WCo intermetallic [Pm$\bar{3}$m, #221] was studied in r²SCAN (remark: not the ground state), where its volume per atom equals 13.5 Å³ per atom.
As measured, unstrained V5S8 (C2/m) has an ordered moment of 1.5 μB (for V, neutron diffraction). V5S8 [C2/m] (+1% biaxial strain in the (100) plane) was studied in PBEsol, where its DOS within ~0.4 eV of E$_{F}$ equals 0.697 states/eV per atom, its spin polarization near E$_{F}$ equals 18.08 %, its largest local spin magnetic moment μ$_{spin}$ equals 1.400 μ_B, its energy difference ΔE with respect to the unstrained lattice equals 1.696 meV atom⁻¹ and its mean in-plane stress σ$_{∥}$ (positive = tensile) equals 1.938 GPa.
Within PBEsol+DMFT, HfVMo$_{2}$N$_{4}$ (hafnium vanadium molybdenum nitride) [P3m1, #156] (ε$_{biax}$ = -0.5% in the (0001) plane) is found to have a maximum long-time d-shell magnetic moment in the paramagnetic phase of 0.477 μ_B, a maximum equal-time d-shell moment of 1.783 μ_B and a quasiparticle mass renormalisation of 1.425.
Ti$_{3}$WCu$_{2}$ intermetallic [P4/mmm, #123] was studied in BLYP, where its formation energy per atom equals -0.09 eV/atom.